Task: estimate the r2SCAN result for the (110) surface plane of vanadium gold sulfide V2AuS4 (Imm2, #44) (6.1 Å thick film).
Answer: density of states within about 0.2 eV of the Fermi energy 0.278 states/eV per atom

Task: estimate the r2SCAN result for a germanium atom occupying a phosphorus lattice site (Ge(P)) in KAu2PSe4 (I222, #23) (1/4 substitution).
Answer: cell parameter a 6.608 Å, length of lattice vector b 7.807 Å, unit-cell edge length c 8.636 Å, mean dopant–neighbour distance over the 4 closest atoms 2.378 Å and per-atom volume change ΔV/V0 -2.364 %

Q: What does PBEsol give for Li4V4Os4SnPb3 (P-43m, #215)?
A: The ΔH_mix relative to LiVOsSn (F-43m) and LiVOsPb (F-43m) is -0.039 meV atom⁻¹.

Task: estimate the r2SCAN result for a neutral Ba-on-La antisite in BaLaNO (R3m) (28-atom cell).
Answer: mean outward displacement of first-shell atoms from the defect site 0.189 Å and largest displacement of a host atom 0.242 Å

Q: What does PBEsol+U+SOC give for SrFeO6I (P312, #149) (remark: not the ground state)?
A: The largest single-site spin moment (m_max) is 4.251 Bohr magnetons and the maximum magnitude of the site-projected orbital moment is 0.018 Bohr magnetons.

Q: What does LDA give for neutral antisite cobalt on the titanium sublattice (Co(Ti)) in Sc-Ti-Co compound ScTi2Co3 (P4/mmm, #123) (24-atom supercell, elemental reference states) (remark: doubtful: it includes the strain energy of another functional's geometry)?
A: The defect formation enthalpy ΔHf is 2.08 eV.

Task: estimate the SCAN+rVV10 result for a thallium atom occupying a germanium lattice site (Tl(Ge)) in PdGeS (Pca2_1, #29) (1/8 substitution) (remark: doubtful: it includes the strain energy of another functional's geometry).
Answer: energy of substitution 1.73 eV

Q: What does r2SCAN+rVV10 give for MgZnSi2O6 (C2/c, #15)?
A: The V/N is 10.7 Å³ per atom.

Q: What does PBEsol give for a (110) film of Hf2Pt2GaBi (about 9 Å thick, with P for the outermost Bi)?
A: The work function φ is 4.23 eV.

Task: estimate the rMS-RPBEl result for the zirconium niobium carbide ZrNb3C3 (R3m, #160).
Answer: density of states within about 0.2 eV of the Fermi energy 0.655 states/eV per atom

Q: What does LDA give for Mn27Co2 (Cm) (far pair) (remark: doubtful)?
A: The density of states within about 0.4 eV of the Fermi energy is 1.593 states/eV per atom, the spin polarisation in the vicinity of the Fermi level is 2.94 %, the total magnetic moment per cell is 18.16 Bohr magnetons and the largest single-site spin moment (m_max) is 2.943 Bohr magnetons.

Q: What does HSE06 give for Sn substituting for V in MgCo2V2O8 (C2/m) (1 in 4)?
A: The computed HOMO-LUMO gap is 1.354 eV, the total magnetic moment per cell is 13 Bohr magnetons and the largest single-site spin moment (m_max) is 2.935 Bohr magnetons.

Task: estimate the PET-OMAD-S (machine-learned potential) result for the Ti-Sn compound Ti2Sn (P6_3/mmc, #194).
Answer: V/N 17.7 Å³ per atom
Measurements on Ti2Sn (P63/mmc) find a volume of 17.81 Å³/atom (diffraction).

Q: What does HSE06 give for Pd2SbTe3 (P-3)?
A: The density of states within about 0.4 eV of the Fermi energy is 0.388 states/eV per atom.

Task: estimate the r2SCAN result for a 2D sheet of vanadium tin selenide VSnSe4.
Answer: density of states within about 0.4 eV of the Fermi energy 0.353 states/eV per atom, spin polarisation in the vicinity of the Fermi level 62.66 % and largest single-site spin moment (m_max) 1.367 Bohr magnetons

Q: What does SOGGA give for the neutral rubidium vacancy (V(Rb)) (site 1 of 2) in RbSbS2 (P-1, #2) (32-atom host supercell)?
A: The total magnetic moment per cell is 1.002 Bohr magnetons and the largest single-site spin moment (m_max) is 0.130 Bohr magnetons.

Q: What does EAM (force field) give for the Ti-Fe-Pd compound Ti3Fe2Pd (P4/mmm, #123)?
A: The bulk modulus K is 137 GPa.

Q: What does HSE06 give for a neutral Ru vacancy (14-fold site) in Hf3TaRu4 (P4/mmm) (32-atom cell, from the pure elements) (remark: doubtful: it includes the strain energy of another functional's geometry)?
A: The defect formation enthalpy ΔHf is 2.03 eV.

Q: What does r2SCAN give for an arsenic atom occupying a phosphorus lattice site (As(P)) (3-fold site) in vanadium nickel phosphide VNiP (P-62m, #189) (1/9 substitution)?
A: The energy of substitution is 1.17 eV.

Q: What does optB86b-vdW give for the neutral niobium vacancy (V(Nb)) in Ti-Nb-Rh compound Ti2NbRh3 (P4/mmm, #123) (24-atom supercell, elemental reference states) (remark: doubtful: it includes the strain energy of another functional's geometry)?
A: The defect formation enthalpy ΔHf is 2.33 eV.

Q: What does r2SCAN+D3(BJ)-ATM give for the (101) surface plane of Ca-Zr-Pd compound Ca4ZrPd5 (P4/mmm, #123) (10.1 Å thick film)?
A: The density of states within about 0.2 eV of the Fermi energy is 0.611 states/eV per atom.

Q: What does AM05 give for Cs4Pb4I7Cl5 (Pm) (remark: doubtful: it includes the strain energy of another functional's geometry)?
A: The ΔH_mix relative to CsPbI3 (Pnma) and CsPbCl3 (Pnma) is 21.47 meV atom⁻¹.

Q: What does r2SCAN+SOC give for the (10-10) surface plane of magnesium iridium antimonide Mg2Ir3Sb (P-3m1, #164) (7.7 Å thick film)?
A: The work function φ is 4.19 eV.

Q: What does PBEsol give for a film, in (001) orientation, of Ce2S3 (cerium sesquisulfide) (approx. thickness 8 Å, Se instead of the outermost S)?
A: The mean nearest-neighbor separation is 2.779 Å, the height difference Δz between the highest and lowest atoms is 7.315 Å and the shortest interatomic distance between a substituted site and the remainder of the film is 2.841 Å.

Q: What does r2SCAN give for the neutral boron vacancy (V(B)) in Ba2Ir2BGe2 (C2/m, #12) (28-atom host supercell)?
A: The mean outward displacement of first-shell atoms from the defect site is 0.419 Å and the largest displacement of a host atom is 0.423 Å.

Q: What does PET-OMat-S (machine-learned potential) give for the (001) surface of Mg5MnPt6 (Immm) (18.7 Å film)?
A: The surface energy σ is 1.33 J m⁻².

Q: What does BLYP+D3(BJ) give for the (100) surface plane of Cs-Mg-Bi compound CsMgBi (P4/nmm, #129) (5.0 Å thick film)?
A: The E_vac − E_CBM is 0.63 eV.

Task: estimate the HSE06 result for the neutral manganese vacancy (V(Mn)) in lanthanum manganese germanide LaMnGe (P4/nmm, #129) (24-atom host supercell) (remark: doubtful: the result may owe much to the strain of another method's geometry).
Answer: density of states within about 0.4 eV of the Fermi energy 0.529 states/eV per atom and spin polarisation in the vicinity of the Fermi level -22.16 %

Task: estimate the PBEsol result for the neutral manganese vacancy (V(Mn)) in MnO2 (manganese dioxide) (Pnnm, #58) (supercell size: 24 atoms, chemical potential limit: O-rich).
Answer: defect formation enthalpy ΔHf 2.03 eV

Task: estimate the PBEsol result for a titanium atom occupying a tantalum lattice site (Ti(Ta)) in Ta-Ir-Au compound Ta2Ir2Au (P4/mbm, #127) (doped with 25% titanium).
Answer: density of states within about 0.4 eV of the Fermi energy 0.602 states/eV per atom

Task: estimate the HSE06 result for a nitrogen atom occupying an oxygen lattice site (N(O)) (next to 2 Ag) in barium silver oxide Ba2AgO3 (Immm, #71) (1/15 substitution) (remark: doubtful: the cells may differ in a second way, such as a distortion that only some of them made, so their differences needn't come from the stated change).
Answer: energy of substitution 3.99 eV

Task: estimate the r2SCAN result for a neutral Rh-on-Al antisite (site 2 of 8) in IrRh2Al8 (P1) (33-atom cell).
Answer: density of states within about 0.4 eV of the Fermi energy 0.296 states/eV per atom